{"formula": "Zn2FeScO5", "sg": "P63/mmc", "xc": "r²SCAN+U", "modulus of rigidity [GPa]": 58, "Young's modulus [GPa]": 156}
{"formula": "Hf6Mn3Ni", "sg": "P4/mmm", "xc": "a learned potential, on a structure that the potential relaxed and DFT didn't", "mean atomic volume of the structure optimised with a machine-learned potential and not with DFT [Å³ per atom]": 17.26, "E_f (MLIP energy and geometry, not DFT-relaxed) [eV per atom]": -0.105, "MLIP energy above competing phases (MLIP-relaxed structure, no DFT relaxation) [meV atom⁻¹]": 96}
{"formula": "CuGeO3", "sg": "Pnma", "xc": "r²SCAN+U+rVV10", "average volume per atom [Å³ per atom]": 10.5, "experiment": "CuGeO3 (Pmma): volume = 11.95 Å³/atom (diffraction)"}
{"formula": "LiTl3Lu2Cd3Zn3Mn2S13", "sg": "P3m1", "xc": "r²SCAN", "ρ_calc [g cm⁻³]": 5.42, "E_coh [eV per atom]": 3.69}
{"formula": "La4CuTi2O11", "sg": "P4/mmm", "xc": "HSE", "heat of formation [eV per atom]": -3.07}
{"formula": "FeNi2Ge2", "sg": "Cm", "case": "(11-1)-oriented surface", "xc": "r²SCAN", "surface energy [J m-2]": 1.32}
{"formula": "Cs2Sn2Se3", "sg": "P213", "xc": "rev-vdW-DF2", "calculated VBM–CBM gap [eV]": 1.65}
{"formula": "Ti2Zn3Si", "sg": "Cmmm", "xc": "r²SCAN", "average volume per atom [Å³ per atom]": 14.6}
{"formula": "Ba2Cu2Se3", "sg": "P4212", "xc": "r²SCAN", "net spin moment [Bohr magnetons per atom]": 0.00}
{"formula": "InTaO2", "sg": "Pm", "xc": "r²SCAN", "average volume per atom [Å³ per atom]": 17.2}
{"formula": "CaBiFeO4", "sg": "P212121", "xc": "r²SCAN+U", "average volume per atom [Å³ per atom]": 13.3}
{"formula": "Hf2Ti3Co2Pd13", "sg": "P4/mmm", "xc": "r²SCAN", "average volume per atom [Å³ per atom]": 14.8}